At the r²SCAN, harmonic level, BaO (space group P6_3/mmc) shows a r2SCAN-calculated lowest optical vibrational frequency at Γ (minus sign for imaginary modes) of 78 cm^-1, a highest optical phonon frequency at the Gamma point calculated with r2SCAN without LO/TO splitting of 252 cm^-1, a lowest r2SCAN phonon frequency at zone-boundary points q = G/2 (negative if imaginary) of 32 cm^-1, a largest-magnitude imaginary frequency in the r2SCAN phonon spectrum (shown as negative, 0 if none) of 0 cm^-1, a max. phonon freq. (r2SCAN) of 424 cm^-1 and a mean vibrational frequency from the r²SCAN functional of 175 cm^-1. Measurements on BaO (Fm-3m) find a highest zone-centre phonon of 146 cm⁻¹ (infrared TO mode).